Ga3As2Sb [I-4m2] by AM05 (remark: without LO-TO splitting) → maximum zone-center phonon frequency (no LO-TO splitting) 247 cm^-1
Ga2Al3P2As3 [R3m] by GGA-PBEsol (remark: without LO-TO splitting) → maximum zone-center phonon frequency (no LO-TO splitting) 442 cm^-1
A15 trivanadium silicide [Pm-3n] by BLYP (remark: without LO-TO splitting) → maximum zone-center phonon frequency (no LO-TO splitting) 311 cm^-1
GaIn7N8 [Pmm2] by SevenNet-0 (machine-learned potential) (remark: without LO-TO splitting) → maximum zone-center phonon frequency (no LO-TO splitting) 557 cm^-1
SrBiSbO6 [P312] by GGA-PBEsol (remark: without LO-TO splitting) → maximum zone-center phonon frequency (no LO-TO splitting) 627 cm^-1
cubic cadmium telluride, biaxially strained by -2.4% in the (001) plane by bond-order (force field) (remark: without LO-TO splitting) → maximum zone-center phonon frequency (no LO-TO splitting) 190 cm^-1; vs expt.: unstrained CdTe (F-43m): highest zone-centre phonon = 141 cm⁻¹ (Raman scattering)
Ga4P3Sb [Amm2], same cell size and shape as Ga4P3As by GFN1-xTB (tight binding) (remark: without LO-TO splitting) → maximum zone-center phonon frequency (no LO-TO splitting) 339 cm^-1
zinc-blende GaAs [F-43m], +3% biaxial strain in the (001) plane by PBE+D3(BJ) (remark: without LO-TO splitting) → maximum zone-center phonon frequency (no LO-TO splitting) 266 cm^-1; vs expt.: unstrained GaAs (F-43m): highest zone-centre phonon = 267.5 cm⁻¹ (zone-centre TO phonon)
IrNiGe [P6_3/mmc] by PET-OMat-S (machine-learned potential) (remark: without LO-TO splitting) → maximum zone-center phonon frequency (no LO-TO splitting) 252 cm^-1
HfTi5O6 [P-6] by PET-OMat-S (machine-learned potential) (remark: without LO-TO splitting) → maximum zone-center phonon frequency (no LO-TO splitting) 570 cm^-1
Hf2TiVO8 [Cmm2] by MACE-MPA-0 (machine-learned potential) (remark: without LO-TO splitting) → maximum zone-center phonon frequency (no LO-TO splitting) 743 cm^-1
ZrGe2SiS8 [C2/m] by SevenNet-0 (machine-learned potential) (remark: doubtful: it relaxed to a cell whose proportions differ from the given one's by over 8%; without LO-TO splitting) → maximum zone-center phonon frequency (no LO-TO splitting) 406 cm^-1
SrLaGaO4 [I4mm] by MACE-MPA-0 (machine-learned potential) (remark: without LO-TO splitting) → maximum zone-center phonon frequency (no LO-TO splitting) 597 cm^-1; vs expt.: SrLaGaO4 (alloy, I4/mmm): highest zone-centre phonon = 663.2 cm⁻¹ (300 K, infrared reflectance fit)
HfNb4VN6 [P3m1] by MACE-MPA-0 (machine-learned potential) (remark: without LO-TO splitting) → maximum zone-center phonon frequency (no LO-TO splitting) 498 cm^-1
Y2GaAlO6 [P-6m2] by SevenNet-l3i5 (machine-learned potential) (remark: without LO-TO splitting) → maximum zone-center phonon frequency (no LO-TO splitting) 751 cm^-1
C15 Au2Pb, biaxially strained by -1% in the (001) plane by PET-OMat-S (machine-learned potential) (remark: without LO-TO splitting) → maximum zone-center phonon frequency (no LO-TO splitting) 169 cm^-1
CsTlAs2F12 [P-1] by GGA-PBEsol (remark: without LO-TO splitting) → maximum zone-center phonon frequency (no LO-TO splitting) 671 cm^-1
Ba3SeTe2 [P-6m2] by GGA-PBEsol (remark: without LO-TO splitting) → maximum zone-center phonon frequency (no LO-TO splitting) 141 cm^-1
AuAl [Fd-3m], same cell size and shape as LiAl by GGA-PBEsol (remark: without LO-TO splitting) → maximum zone-center phonon frequency (no LO-TO splitting) 247 cm^-1
CaAu2Si2 [I4/mmm] by GGA-PBEsol (remark: without LO-TO splitting) → maximum zone-center phonon frequency (no LO-TO splitting) 449 cm^-1
C, sheet by GGA-PBE (remark: without LO-TO splitting) → maximum zone-center phonon frequency (no LO-TO splitting) 1572 cm^-1
zinc-blende mercury selenide [F-43m], +1.5% equibiaxial strain in (001), other strain components zero by DFT-LDA (remark: without LO-TO splitting) → maximum zone-center phonon frequency (no LO-TO splitting) 124 cm^-1; vs expt.: unstrained HgSe (F-43m): highest zone-centre phonon = 133 cm⁻¹ (90 K, Raman scattering)
CuPt-ordered In2PAs, uniaxial strain ε = -1% along [0001] by GFN1-xTB (tight binding) (remark: without LO-TO splitting) → maximum zone-center phonon frequency (no LO-TO splitting) 328 cm^-1
LiBe2Ge2 [P4/nmm] by PET-MAD-S 1.6 (machine-learned potential) (remark: without LO-TO splitting) → maximum zone-center phonon frequency (no LO-TO splitting) 618 cm^-1
2H-tantalum disulfide by PBE+D3(BJ) (remark: without LO-TO splitting) → maximum zone-center phonon frequency (no LO-TO splitting) 400 cm^-1; vs expt.: highest zone-centre phonon = 400 cm⁻¹ (2H, Raman spectroscopy)
Sr3CaSe4 [Cmmm], -2.4% equibiaxial strain in (001), other strain components zero by GGA-PBE (remark: without LO-TO splitting) → maximum zone-center phonon frequency (no LO-TO splitting) 202 cm^-1
BPS4 [I222], +2.4% biaxial strain in the (001) plane by PBEsol+D3 (remark: without LO-TO splitting) → maximum zone-center phonon frequency (no LO-TO splitting) 725 cm^-1
LiNaClBr [R3m] by GGA-PBE (remark: without LO-TO splitting) → maximum zone-center phonon frequency (no LO-TO splitting) 287 cm^-1
Ga2AlN3 [P3m1] by GGA-PBEsol (remark: without LO-TO splitting) → maximum zone-center phonon frequency (no LO-TO splitting) 746 cm^-1
Rb2ClI [R-3m] by DFT-LDA (remark: without LO-TO splitting) → maximum zone-center phonon frequency (no LO-TO splitting) 124 cm^-1
CdHgSeTe [R3m], same cell size and shape as MgHgSeTe by PET-OMat-S (machine-learned potential) (remark: without LO-TO splitting) → maximum zone-center phonon frequency (no LO-TO splitting) 160 cm^-1
wurtzite ZnO [P63mc], +1.5% biaxial strain in the (0001) plane by Tersoff (force field) (remark: without LO-TO splitting) → maximum zone-center phonon frequency (no LO-TO splitting) 649 cm^-1; vs expt.: ZnO (P63mc): highest zone-centre phonon = 552 cm⁻¹ (the silent B1 mode, at 10 K, by inelastic neutron scattering, on a single crystal)